Calculated properties

HSE predicts that hexagonal Mg$_3$BeGa$_4$Mo$_3$O$_{16}$ (space group P6$_3$mc) (non-spin-polarized) has a theoretical lowest direct bandgap of 3.15 eV and a mass per unit volume of 5.39 g/cm^3.

r2SCAN+rVV10 with the gap of HSE06, with independent particles gives trigonal Hg$_3$As$_2$S$_6$ (space group P-3) an optical constant k of the film at 193 nm of 1.91 and a film RI at 193 nm of 2.29.

B3LYP gives tetragonal LiAl(CN$_2$)$_2$ (space group P4$_2$/nnm) an E$_f$ of -0.6 eV atom⁻¹.

r²SCAN predicts that trigonal LaSiI (space group P-3m1) has a magnetic moment of 0.0 μ_B/atom.

r2SCANh predicts that orthorhombic ScSbS$_3$ (space group Pnma) has an E$_f$ of -1.3 eV atom⁻¹.

r2SCAN+rVV10 gives tetragonal Ga$_4$GeN$_5$ (space group I-4) a photon-energy span of the optically clear window above the lowest-lying plasmon mode of 3.00 eV, a width of the hyperbolic energy window of 0.00 eV, a chroma √(a*² + b*²) of 24, a L* of 22, a CIELAB a* of 0.00 and a b* of -24.

Boltzmann equation in r2SCAN+rVV10 gives orthorhombic Ca$_2$CdBi$_2$ (space group Cmc2$_1$) a relative coherence contribution to the lattice thermal conductivity at 300 K (dispersion-corrected r2SCAN) of 20 %, a ratio of maximum to minimum directional lattice thermal conductivity at 300 K from the Boltzmann transport equation with the r2SCAN functional of 1.44, a 300 K lattice thermal conductivity (LTC) in the lowest-κ direction from r2SCAN Boltzmann transport calculations of 0.49 W/(m·K), a mean relative phonon linewidth at 300 K (dispersion-corrected r2SCAN) of 6.1 % and a lattice thermal conductivity (κ$_{xx}$ + κ$_{yy}$ + κ$_{zz}$)/3 at 300 K (r2SCAN, BTE) of 0.57 W/(m·K).

Meep, on r2SCAN with the gap of HSE06 gives monoclinic BaBi$_3$O$_4$SeI (space group Pm) (gap: HSE06, wavelength: 248, period: 100, width: 30, height: 200) a wire-grid polarizer extinction ratio at 248 nm of 59.6 dB and a wire-grid transmission for the passed polarisation at 248 nm of 29 %.

DD-r2SCANH with spin-orbit coupling gives RaSiO3 (space group C2/c) an excess of the smallest direct bandgap over the fundamental bandgap at the DD-r2SCANH level of 0.00 eV.

r²SCAN gives tetragonal BaBe$_2$P$_2$ (space group I4/mmm) a magnetic moment of 0.0 μ_B/atom.

GGA-PBEsol gives rhombohedral V$_3$C$_2$H (space group R-3m) a mass per unit volume of 5.88 g/cm^3 and a DOS at the Fermi level of 0.65 per eV per atom.

r2SCAN+rVV10 predicts that tetragonal Ta$_2$Co$_2$InSb (space group P-4m2) has an E$_f$ of -0.2 eV atom⁻¹.

r2SCAN+rVV10 with the gap of HSE06, with independent particles predicts that monoclinic MgGe$_2$B$_{12}$ (space group C2/m) has an optical constant k of the film at 633 nm of 0.00 and a film RI at 633 nm of 2.92.

r²SCAN gives B-type Lu$_2$O$_3$ a theoretical E$_g$ of 4.5 eV. As measured, Lu2O3 (Ia-3) has a band gap of 5.79 eV (optical spectra).

r2SCAN+rVV10 gives tetragonal TiGeTe (space group P4/nmm) a shear elastic modulus of 41 GPa and a Young's modulus of 97 GPa.

r2SCAN, from the Fermi surface predicts that cubic ordered Hg$_{0.25}$Zn$_{0.75}$ (space group Pm-3m) has an average plasma frequency of 11.08 eV.

PBE0 gives monoclinic NaAlSi$_6$O(CN$_2$)$_4$N$_6$ (space group P2$_1$) (remark: without LO-TO splitting) a highest optical phonon frequency at Γ of 2413 cm^-1.

r²SCAN gives rhombohedral CuGeSbTeSe$_2$ (space group R3m) a theoretical Kane energy E$_P$ of the lowest direct interband transition of 1.38 eV.

r²SCAN predicts that orthorhombic HfTi$_2$N$_3$ (space group Immm) has a magnetic moment of 0.0 μ_B/atom.

r²SCAN predicts that orthorhombic BeZn$_2$SiAsPSe$_2$ (space group Pmm2) (temperature: 300) has a max. principal κ$_L$ (300 K, BTE, r2SCAN) of 24.75 W/(m·K), a mean κ$_{lat}$ at 300 K with no phonon–isotope scattering (r2SCAN phonon BTE) of 22.32 W/(m·K), a four-phonon scattering fraction for heat-carrying modes at 300 K from the Boltzmann transport equation with r2SCAN of 7.6 %, a r2SCAN BTE mean free path Λ$_{50}$ at 50% thermal conductivity accumulation at 300 K of 153.5 nm, a phononic thermal conductivity κ$_{ph}$ parallel to the crystallographic a axis at 300 K from the BTE at the r2SCAN level of 23.55 W/(m·K) and a component of the lattice thermal conductivity tensor along b at 300 K (DFT-r2SCAN, BTE) of 24.75 W/(m·K).

r²SCAN gives K4CdBi2 (space group R-3m) a r2SCAN-calculated ε$_{inf}$ of 5.61.

HSE predicts that monoclinic Mg$_2$Pd$_3$O$_8$ (space group C2/m) has a theoretical E$_g$ of 2.7 eV.

r²SCAN gives orthorhombic Hf$_2$TiO$_6$ (space group Pbcn) a mass per unit volume of 8.08 g/cm^3, a formation energy with respect to competing phases of 22 meV per atom and an E$_{coh}$ of 7.45 eV atom⁻¹.

HSE gives trigonal Ag$_2$InRhO$_4$ (space group P-31m) a magnetic moment of 0.0 μ_B/atom.